Simulation summary

r2SCAN gives a Sn atom occupying a Sb lattice site (Sn_Sb) in In₃P₂Sb (P3m1, No. 156) (on 1 of 4 sublattice sites) (remark: doubtful: the moment doesn't fit the electron count, so bands are partly filled on this k-mesh) a theoretical HOMO-LUMO gap of 0.000 eV.
PBEsol gives the (010) facet of hafnium titanium niobium nitride HfTiNbN₃ (Imm2, No. 44) (t_film = 8.7 Å) (remark: doubtful) a DOS within ~0.2 eV of E_F of 0.461 states/eV per atom.
PBEsol gives the (110) facet of Ti-Co compound TiCo (Pm-3m, No. 221) (t_film = 6.2 Å) (remark: doubtful) a net spin moment of 0.01 μB/atom.
PBE gives the delafossite PtCoO₂ (11-20) surface (t_film = 5.7 Å) a DOS within ~0.2 eV of E_F of 0.636 states/eV per atom.
PET-OMAD-S (machine-learned potential) gives Ta2WMo2 (Fmmm) (remark: without LO-TO splitting) a highest phonon wavenumber at q = 0 (without LO–TO splitting) of 223 cm-1.
PBE gives Sc₂YInAl₂N₆ (P1, No. 1) a mean atomic volume of 13.7 Å³ per atom.
PBE+D3(BJ) predicts that Zn substituting for Ga (site 2 of 3) in InGa3S4 (P3m1) (1 in 12) has an a-axis lattice constant of 3.672 Å, a cell parameter along the c axis of 15.42 Å, a mean dopant–neighbour distance over the 4 closest atoms of 2.363 Å and a relative change in volume per atom of -0.878 %.
LDA predicts that a neutral In vacancy in CuInGeSe4 (I-4) (35-atom cell) (remark: doubtful: the moment doesn't fit the electron count, so bands are partly filled on this k-mesh) has a total magnetization of the cell of 1.806 μB and a highest spin moment of any atom of 0.215 μB.
PBEsol gives an O atom occupying a N lattice site (O_N) (site 5 of 8) in ordered Ge₀.₅Si₂.₅N₄ (Pm, No. 6) (on 1 of 16 sublattice sites) an a-axis lattice constant of 7.700 Å, a cell parameter along the b axis of 2.951 Å, a cell parameter along the c axis of 7.733 Å, a mean dopant–neighbour distance over the 3 closest atoms of 1.835 Å and a relative change in volume per atom of 1.128 %.
PW91 gives the Nb-Ru-Al compound NbRu₂Al (P4/mmm, No. 123) a theoretical VBM–CBM gap of 0.00 eV.
PBEsol gives SnGe (F-43m) (remark: doubtful) a DOS within ~0.2 eV of E_F of 0.064 states/eV per atom.
HSE06@PBE gives a sheet of ordered W₀.₅Mo₀.₅Se₂ (Pmma, No. 51) (number of layers: 2) a theoretical minimum vertical band gap of 1.757 eV. Experiment gives bulk W0.5Mo0.5Se2 (alloy, P63/mmc) a smallest direct gap of 1.6 eV (80 K, reflectance).
LDA predicts that the strontium ruthenium arsenide SrRu₂As₂ (I4/mmm, No. 139) has a DOS within ~0.2 eV of E_F of 0.345 states/eV per atom.
PBEsol gives the (110) surface of Fe2CoAl (P4/mmm) (5.8 Å film) a net spin moment of 1.52 μB/atom.
PBE predicts that the (100) surface of TiNbGe2Si2 (C2) (6.4 Å film) has a DOS within ~0.2 eV of E_F of 0.560 states/eV per atom.
r2SCAN predicts that α-germanium selenide (Pnma, No. 62) (remark: doubtful: it includes the strain energy of another functional's geometry) has a heat of formation of -0.19 eV atom⁻¹. Experimentally, it has a formation enthalpy of -50.3 kJ/mol, or -0.261 eV/atom (298.15 K, fluorine combustion calorimetry).